{"formula": "B2 NiAl", "sg": "Pm-3m", "case": "at 2.5 GPa", "xc": "CHGNet 0.3.0 (machine-learned potential)", "volume [Å³ per atom]": 11.8, "observed": "NiAl (Pm-3m) at ambient pressure: volume = 11.96 Å³/atom (diffraction)"}
{"formula": "tetragonal Fe2Co3Ni3", "sg": "P-4m2", "xc": "r²SCAN+rVV10", "density of states within about 0.2 eV of the Fermi level [states/eV per atom]": 0.635, "spin polarisation near the Fermi level [%]": -56.89, "largest spin moment on one atom [μB]": 2.968}
{"formula": "rhombohedral CsLaTe2", "sg": "R-3m", "xc": "GGA-PBEsol", "elastic Debye temperature [K]": 158.2}
{"formula": "trigonal IrCoNiSi6", "sg": "P3m1", "case": "at a pressure of 4.5 GPa", "xc": "GGA-PBEsol", "lattice constant a [Å]": 3.818, "lattice constant c [Å]": 9.427, "density [g/cm³]": 6.674, "mean distance to the nearest neighbour [Å]": 2.296}
{"formula": "cubic tantalum nitride", "xc": "PW91", "density of states within about 0.2 eV of the Fermi level [states/eV per atom]": 0.386, "mean Fermi velocity [10⁵ m/s]": 9.788}
{"formula": "trigonal TiNb3C2N2", "sg": "P3m1", "case": "biaxially strained by +0.5% in the (0001) plane", "xc": "r²SCAN", "strain normal to the (0001) plane [%]": -0.153}
{"formula": "trigonal MnCoNi", "sg": "P3m1", "xc": "MEAM (force field)", "remark": "without LO-TO splitting", "highest zone-center phonon frequency [cm⁻¹]": 255}
{"formula": "trigonal AuSn", "sg": "P3m1", "xc": "LDA", "density of states within about 0.4 eV of the Fermi level [states/eV per atom]": 0.409}